Computed values

Zr₃SSe₅ [#8]
functional: PBE+D3(BJ)
density ρ: 5.394 g/cm3
mean nearest-neighbor separation: 2.635 Å
lattice parameter a: 13.62 Å
cell length b: 3.724 Å
c lattice constant: 8.795 Å
∠(a, c) of the conventional cell: 104.7 °

SnPt2Se6 [C2/m], sheet, 2 layers
functional: GGA-PBE
calculated E_g^dir: 0.815 eV

ordered Zr₀.₅Ti₀.₅O₂ [#119], (100)-oriented surface, 3.9 Å slab
functional: GGA-PBEsol
remark: doubtful: it includes the strain energy of another functional's geometry
surface energy: 0.66 J/m^2

InGaN2 [Cm], C substituting for N (site 6 of 6), 1 in 18
functional: r²SCAN+D3(BJ)
calculated widest band gap in the vicinity of the Fermi level: 0.401 eV
calculated energy gap between occupied and unoccupied states: 0.401 eV
experimental value: In0.5Ga0.5N (alloy, wurtzite, P63mc): band gap = 1.75 eV (film, 295 K, optical absorption)

Fe₂O₃ [#167]
functional: GGA-PBEsol
electronic DOS in a window of about ±0.2 eV centered on the Fermi energy: 0.792 states/eV per atom
spin polarization P close to the Fermi level: -98.52 %
largest local magnetic moment (spin contribution): 0.939 μB
experimental value: Fe2O3 (α, corundum, R-3c): ordered moment = 5 μB (for Fe)

Be₃Zn₃Se₃Te₂S [#157]
functional: RPBE
calculated energy band gap: 2.14 eV

B₆C₃SeS₂, substitutional Te impurity at the S site in a sheet, 1 of 6 replaced
functional: HSE
calculated widest band gap in the vicinity of the Fermi level: 1.593 eV
calculated energy gap between occupied and unoccupied states: 1.593 eV

ZrS₂ [#186], freestanding sheet, layer number N = 1
functional: LDA
calculated energy band gap: 0.98 eV
experimental value: bulk ZrS2 (phase not stated): band gap = 1.68 eV (indirect)

ordered CdS₀.₅Te₀.₅ [#115]
functional: Stillinger-Weber (force field)
G_H: 26.36 GPa
isotropic Young's modulus in the Voigt–Reuss–Hill (VRH) scheme: 67.05 GPa
c11: 79.15 GPa
c12: 27.32 GPa
c13: 36.77 GPa
c33: 81.43 GPa

InAlPSb [R3m], neutral Al vacancy, 28-atom cell, from the pure elements
functional: PET-OMat-S+D3(BJ) (machine-learned potential)
E_form: 2.54 eV

Ga₈Te₄SeS₃ [#156]
functional: PBEsol+D3(BJ)
remark: doubtful: it includes the strain energy of another functional's geometry
ΔH_mix relative to Ga₂TeSe (P6̄m2) and Ga₂TeS (P6̄m2): 1.064 meV atom⁻¹

TiO₂ [#62], (001)-oriented surface, 18.0 Å slab
functional: GGA-PBE
EA: 3.91 eV
experimental value: TiO2 (phase not stated): electron affinity = 3.9 eV